- tetragonal CrMo2Au12 [I4/m]: DFT-PBEsol formation energy from the elements 0.16 eV per atom
- tetragonal Ba2Ag4Sn3Ge [P-4m2], neutral germanium interstitial (Ge_i), vs. pure elements, 30 atoms/cell: rev-vdW-DF2 (remark: doubtful: it includes the strain energy of another functional's geometry) formation enthalpy 1.88 eV
- (11-20)-oriented rhombohedral SrCu surface [R-3m], 4.3 Å thick: optB88-vdW (remark: doubtful) N(E) within ~0.2 eV of E_F 0.487 states/eV per atom
- (0 1 0)-oriented monoclinic Sr2FeTaO6 surface [P2_1/c], 8.4 Å thick: DFT (r2SCAN) (remark: not the ground state) surface formation energy 1.33 J m-2
- monoclinic Cu3Pd5Sn3 [Cm]: PET-OMat-S (machine-learned potential) bulk modulus B 129 GPa
- (1 0 0)-oriented tetragonal Co3Pt surface [I4/mmm], 5.4 Å thick: DFT-PBEsol total magnetic moment per atom 1.49 μ_B/atom
- monoclinic In3Ga3Al2P2As6 [C2]: PET-OMat-S (machine-learned potential) bulk modulus B 59 GPa
- ZrFeNi3Pd [R3m]: DFT-PBEsol formation energy from the elements -0.25 eV per atom
- tetragonal CaSiN2 [I-42d]: hybrid DFT (HSE06) calculated widest gap in the density of states around E_F 5.410 eV, calculated HOMO-LUMO gap 5.410 eV; vs expt.: CaSiN2 (Pbca): optical gap 4.5 eV (at an unstated temperature, by diffuse reflectance)
- YCuO2 [C2/m]: hybrid DFT (HSE06) lattice constant a 3.522 Å, c lattice constant 17.12 Å, crystal density 4.997 g/cm^3, mean distance to the closest neighbouring atom 1.938 Å, average distance from Y to its 6 nearest neighbors 2.278 Å
- monoclinic InGaSe3 [C2/m], two-dimensional crystal, layer count 1: EV93 CBM depth below vacuum 4.29 eV
- t-HfO2, vanadium-for-hafnium substitution, doped with 25% vanadium: PBEsol+DMFT maximum dynamically screened moment of a d shell in the paramagnetic state 0.990 μ_B, maximum instantaneous local moment of a d shell 1.546 μ_B
- (10-11)-oriented rhombohedral Hf6Zn7 surface [R-3m], 8.8 Å thick: vdW-DF3-opt2 WF 3.95 eV
- hexagonal Mo2Ga2C [P6_3/mmc]: DFT-PBEsol bulk modulus B 169 GPa; vs expt.: bulk modulus 139 GPa (synchrotron X-ray diffraction in a diamond anvil cell)
- (1 0 0)-oriented orthorhombic Ni2AuZn surface [Pmmn], 8.5 Å thick: hybrid DFT (HSE06) (remark: doubtful: it includes the strain energy of another functional's geometry) surface formation energy 1.37 J m-2
- monoclinic LaAl3O6 [C2/c], strontium-for-lanthanum substitution (SrLa), on 1 of 4 sublattice sites: DFT (r2SCAN) M_tot per cell 1 μ_B, largest atomic spin magnetic moment 0.363 μ_B
- orthorhombic TiCo6Al5 [Cmmm], neutral vacancy on the aluminum sublattice (VAl) (site 2 of 3), vs. pure elements, 36 atoms/cell: DFT-PBEsol formation enthalpy 3.24 eV
- CrPt12Pd3 [P4/mmm], Fe substituting for Pt (site 2 of 5), 8.33% Fe: SCAN+rVV10 N(E) within ~0.4 eV of E_F 0.988 states/eV per atom, spin polarisation in the vicinity of the Fermi level 9.29 %, M_tot per cell 9.206 μ_B, largest atomic spin magnetic moment 3.543 μ_B
- hexagonal SrAuAs [P6_3/mmc], neutral vacancy on the arsenic sublattice (VAs), vs. pure elements, 24 atoms/cell: DFT-PBEsol (remark: doubtful) formation enthalpy 2.57 eV
- rhombohedral Hf2Ta3Nb2C7 [R-3m], silicon-for-carbon substitution (SiC) (next to 3 Nb and 3 Ta), doped with 4.76% silicon: DFT (r2SCAN) lattice constant a 3.217 Å, c lattice constant 55.19 Å, average of the 6 shortest interatomic distances from the doping site 2.440 Å, relative change in mean atomic volume 2.357 %
- monoclinic MgTaVO6 [Cm]: PET-OMAD-S (machine-learned potential) (remark: doubtful: the cell and its end members may not have kept one structure) MgV2O6–MgTa2O6 mixing energy (C2/m endmembers as reference) 13.60 meV per atom
- Ti2Sn3S4Se6 [Cm]: HISS calculated direct gap E_g,dir 1.550 eV
- monoclinic Ge2Bi3SbSe8 [Pm]: rev-vdW-DF2 GeBi2Se4–GeSb2Se4 mixing energy (R3m endmembers as reference) 1.256 meV per atom
- cubic Y6In2N [Fm-3m], germanium-for-indium substitution (GeIn), on 1 of 8 sublattice sites: optB88-vdW (remark: doubtful: it includes the strain energy of another functional's geometry) ΔE_sub -0.01 eV